Computed values

1. cubic perovskite BaTiO₃: GGA-PBE isotropic aggregate VP 7.170 km/s, transverse sound velocity vt of the polycrystalline aggregate 4.234 km/s, Debye temperature derived from elastic moduli 591.9 K [measured: BaTiO3 (P4mm): longitudinal speed of sound 5.47 km/s (ceramic, poled, along poling axis), transverse speed of sound 3160 m/s (298 K, poled ceramic, constant D (piezoelectrically stiffened))]
2. S1 Zr1, slab cut parallel to the (110) plane, with a thickness of about 8 Å: GGA-PBE near-Fermi-level density of states (DOS, window half-width ≈ 0.2 eV) 0.558 states/eV per atom
3. Mo2 N5 Ta1 W2 [P6̄m2, #187]: GGA-PBE near-Fermi-level density of states (DOS, window half-width ≈ 0.4 eV) 0.501 states/eV per atom
4. HfOS [P213]: DFT-LDA (remark: doubtful: it includes the strain energy of another functional's geometry) E_form -2.97 eV atom⁻¹
5. Ge2 Pt1 [Pnnm, #58], (010) facet, film 6.2 angstroms in thickness: GGA-PBEsol surface energy γ 1.23 J m⁻²
6. wurtzite MgTe: HSE06@PBE theoretical smallest valence-to-conduction band gap at the same k-point 3.136 eV [measured: band gap 3.49 eV (β, wurtzite, direct)]
7. rock-salt LiI: PBEsol+D3 atomic volume 25.3 A^3/atom [measured: volume 27.00 Å³/atom (diffraction)]
8. C2 Co2 La1 [I4/mmm, #139], neutral La monovacancy (VLa), 25-atom simulation cell, with respect to the elemental phases: GGA-PBE (remark: doubtful: it includes the strain energy of another functional's geometry) ΔEf 1.25 eV